First-principles data

MoVS2TeSe [P3m1], superlattice period 1 + 1 / LAK / net magnetic moment 0.16 μB per atom
ordered Hf0.5Ti0.5C [C2/m] / PET-OMat-S (machine-learned potential) / volume 11.4 Å³ per atom
ordered Al0.5Ga0.5As [P3m1], superlattice period 2 + 2 / GW (G₀W₀@PBE) / computed band gap 1.71 eV
TaS2, 2D sheet, two monolayers stacked with a 180° twist, sulfur above sulfur / r²SCAN / computed band gap 0.00 eV
Cd3ZnTeSSe2 [Pm], 2 + 2 superlattice / GGA-PBE (remark: doubtful: the cells may differ in a second way, such as a distortion that only some of them made, so their differences needn't come from the stated change) / mean electron effective mass 0.08 electron masses
InGaSSe, sheet, two layers, parallel, Se over S / r²SCAN / computed smallest direct gap 1.804 eV
ScInAlN3 [I4mm] / HSE06 / computed band gap 1.96 eV
WS2, 2D sheet, double layer, 180° relative rotation, S facing a hollow of the other layer / PBE+D3(BJ) / lattice constant a 3.159 Å / mean distance to the nearest neighbour 2.409 Å / height between the outermost atoms 9.291 Å / spacing of the two layers' centres 6.142 Å
CsAgO [Cmcm] / r²SCAN / volume 30.1 Å³ per atom [experiment: CsAgO (I4/m): volume = 27.01 Å³/atom (diffraction)]
Ir4NiCu3 [P2] / GGA-PBE / volume 13.3 Å³ per atom
VCr [P4/mmm], superlattice period 3 + 3 / GGA-PBEsol / density 7.154 g/cm³ / mean distance to the nearest neighbour 2.482 Å / lattice constant a 2.870 Å / lattice constant c 8.700 Å / mean distance from V to its 8 nearest neighbours 2.520 Å / mean distance from Cr to its 8 nearest neighbours 2.469 Å
Li2AgBi [F-43m] / revTPSS / density of states within about 0.4 eV of the Fermi level 0.099 states/eV per atom
MnFePtNi [R3m] / GGA-PBEsol (remark: not the ground state) / spin polarisation near the Fermi level -8.45 % / largest spin moment on one atom 3.086 μB
V4Ga2PN [P-3m1], superlattice period 1 + 1 / SCAN / density of states within about 0.4 eV of the Fermi level 0.710 states/eV per atom
SrPdPt [P-4m2], superlattice period 2 + 2 / PET-OMat-S (machine-learned potential) / volume 20.6 Å³ per atom
ordered In0.5Al0.25Ga0.25Sb [Pm], superlattice period 1 + 1 / GGA-PBEsol / volume 31.8 Å³ per atom
ordered Al0.5Ga0.5N [P3m1], superlattice period 2 + 2 / HSE06@PBE / computed band gap 3.88 eV
ordered ThPSe0.5S0.5 [P4mm], superlattice period 1 + 1 / r²SCAN / formation energy -1.70 eV per atom
TaNbCN [P3m1], 2 + 2 superlattice / GGA-PBE / density of states within about 0.4 eV of the Fermi level 0.496 states/eV per atom
InSe, 2D sheet / PBE+D3 / electron affinity 4.33 eV
AuPbO2 [P63/mmc] / TPSS / density of states within about 0.4 eV of the Fermi level 0.341 states/eV per atom
MoSe2, sheet, two layers, turned 180°, Se over Se / PBE+D2 / electron affinity 3.89 eV
Sc2SeTe2, 2D sheet, bilayer, one layer rotated by 180°, Te directly above Se / PBE+D3(BJ) / lattice constant a 4.005 Å / mean distance to the nearest neighbour 2.775 Å / height between the outermost atoms 17.05 Å / spacing of the two layers' centres 10.35 Å
ordered In0.5Ga0.5S, 2D sheet / r2SCAN+D3(BJ) (remark: doubtful) / ionization potential 6.46 eV
LaScTaNbO8 [P1], 2 + 2 superlattice / GGA-PBEsol (remark: doubtful) / mean electron effective mass 3.05 electron masses
MgZnPI [Pc], 2 + 2 superlattice / GGA-PBEsol / formation energy -0.49 eV per atom
V2TaTiC4 [P2/c], 2 + 2 superlattice / GGA-PBEsol (remark: doubtful: the average over energy may be far from the value at the Fermi level itself, and can even change the other way) / density of states within about 0.4 eV of the Fermi level 0.421 states/eV per atom
Ni7Sn2Si2 [P3m1], 4 + 4 superlattice / optB88-vdW / computed band gap 0.00 eV
ordered Na0.5Li0.5AlS2 [P3m1], superlattice period 3 + 3 / SevenNet-l3i5 (machine-learned potential) / formation energy -1.07 eV per atom
InNaO [P4/mmm] / MACE-MPA-0 (machine-learned potential) / volume 16.7 Å³ per atom
orthorhombic SiS2 [Ibam] / PBE+D3(BJ) / density 2.156 g/cm³ / mean distance to the nearest neighbour 2.140 Å / lattice constant a 5.392 Å / lattice constant b 9.543 Å / lattice constant c 5.520 Å / mean distance from S to its 2 nearest neighbours 2.140 Å [experiment: density = 2.04 g/cm³ (orthorhombic), a = 5.564 Å (structure determination, on the paper's own axes)]
HgPbMg2Se4 [P3m1], superlattice period 1 + 1 / MS2 / formation energy -0.76 eV per atom